{"compound": "β-tin Si", "space_group": "I41/amd", "system": "(001) surface, 5.3 Å film", "method": "BLYP", "calculated band-gap energy [eV]": 0.00, "experiment": "bulk Si (diamond cubic, Fd-3m): band gap 1.1 eV"}
{"compound": "ordered Ga0.5Al0.5N", "space_group": "#31", "method": "HSE06@PBE", "calculated band-gap energy [eV]": 4.04}
{"compound": "Ta3N5 (tritantalum pentanitride)", "system": "(001) thin film, about 10 Å thick, with Nb for the outermost Ta", "method": "DFT-PBEsol", "calculated band-gap energy [eV]": 1.17}
{"compound": "VNbC2(11-20) surface", "space_group": "#187", "system": "9.1 Å film", "method": "DFT-PBEsol", "calculated band-gap energy [eV]": 0.00}
{"compound": "ordered Sb2S1.5TeSe0.5", "space_group": "#6", "method": "HSE06@PBE", "calculated band-gap energy [eV]": 0.80}
{"compound": "rock salt stannous telluride(110) surface", "system": "11.3 Å film", "method": "DFT-PBE", "calculated band-gap energy [eV]": 0.00, "experiment": "bulk SnTe (NaCl type, Fm-3m): band gap 0.18 eV (at L)"}
{"compound": "Ba2Mg3Hf2Co2", "space_group": "P2/m", "method": "DFT-PBE", "calculated band-gap energy [eV]": 0.00}
{"compound": "ZnInAlO4(11-20) surface", "space_group": "#160", "system": "4.9 Å film", "method": "DFT-PBEsol", "calculated band-gap energy [eV]": 1.24}
{"compound": "CdIn2S4 (cadmium thioindate)", "space_group": "#40", "method": "DFT (LDA)", "calculated band-gap energy [eV]": 0.88, "experiment": "CdIn2S4 (spinel, Fd-3m): band gap 2.2 eV (298 K, indirect)"}
{"compound": "ordered AlP0.2As0.6Sb0.2(11-20) surface", "space_group": "#160", "system": "6.1 Å film", "method": "DFT-PBEsol", "remark": "doubtful: the gap is so narrow that the bands may be crossed or inverted", "calculated band-gap energy [eV]": 0.03}
{"compound": "PtAg(11-20) surface", "space_group": "#187", "system": "8.4 Å film", "method": "PBEsol+SOC", "calculated band-gap energy [eV]": 0.00}
{"compound": "TlYS2(11-20) surface", "space_group": "#166", "system": "7.9 Å film", "method": "DFT-PBEsol", "calculated band-gap energy [eV]": 1.80}
{"compound": "alpha-anhydrous cadmium sulfate", "space_group": "#31", "method": "HSE06@PBE", "calculated band-gap energy [eV]": 5.22}
{"compound": "NbP", "space_group": "I41md", "system": "(110) surface, 3.5 Å film", "method": "HSE03", "calculated band-gap energy [eV]": 0.00, "experiment": "bulk NbP (I41md): band gap 0 eV (a metal, no gap)"}
{"compound": "ordered Hf0.25Zr0.75Se1.75S0.25", "space_group": "#5", "method": "hybrid DFT (HSE06)", "calculated band-gap energy [eV]": 0.88}
{"compound": "Janus SnSSe", "system": "2D sheet, 4 layers", "method": "HSE06@PBE", "calculated band-gap energy [eV]": 1.07, "experiment": "SnSSe (alloy, P-3m1): band gap 1.59 eV (nanostructure, diffuse reflectance)"}